| Compound | Space group | Case | Method | Remark | Result | observed |
|---|---|---|---|---|---|---|
| ZrTiO4 | I-4m2 | (100) surface, 5.8 Å film | DFT-PBE | doubtful: it includes the strain energy of another functional's geometry | surface energy σ 0.7 J m⁻² | - |
| SnSSe | Imma | (110) surface, 5.3 Å film | DFT (r2SCAN) | - | EA 4.7 eV | - |
| 2H-WSSe | #186 | isolated sheet, thickness of 3 layers | PBE0@PBE | - | computed energy gap 1.6 eV | WSSe (P3m1): optical gap = 1.9 eV (film, 1 layer, 0 K, photoluminescence) |
| trigonal GeSi₄C | #156 | neutral Si vacancy (V_Si) (site 3 of 4), supercell of 24 atoms | DFT (r2SCAN) | - | avg. 1NN radial relaxation around the defect (+ outward, − inward) 0.273 Å; largest displacement of a host atom 0.470 Å | - |
| monoclinic ScAlN₂ | #8 | Mg-for-Sc substitution (Mg_Sc) (site 3 of 3), 1 out of 6 | DFT-PBE | - | substitution energy 3.4 eV | - |
| HfSSe | C2/m | - | PBE+D3(BJ) | doubtful: it relaxed to a cell whose proportions differ from the given one's by over 8% | cell volume per atom 23 Å^3/atom | - |
| orthorhombic Mg₃AsP | #67 | - | DFT-PBEsol | - | bulk elastic modulus 56 GPa | - |
| BiSbSe3 | Pnma | (100) surface, 5.8 Å film | WC | doubtful: it includes the strain energy of another functional's geometry | surface energy σ 0.2 J m⁻² | - |
| Sr2Ge | Pnma | (010) surface, 5.1 Å film | revPBE+D3 | - | ionization potential (IP) 0.2 eV | - |
| CaFeSi₂O₆ hedenbergite | - | N-for-O substitution (N_O) (site 1 of 3), 4.17% N doping | DFT (r2SCAN) | - | net spin magnetisation per cell 17 μ_B; highest spin moment of any atom 3.834 μ_B | - |
| orthorhombic W₅Mo₂ | #69 | (100) face, 4.8 Å thick | DFT (r2SCAN) | - | electronic DOS in a window of about ±0.2 eV centered on the Fermi energy 0.893 states/eV per atom | - |
| alpha-Hf | - | neutral H at an interstitial site (Hᵢ), supercell of 36 atoms | DFT-PBE | - | largest displacement of a host atom 0.076 Å | - |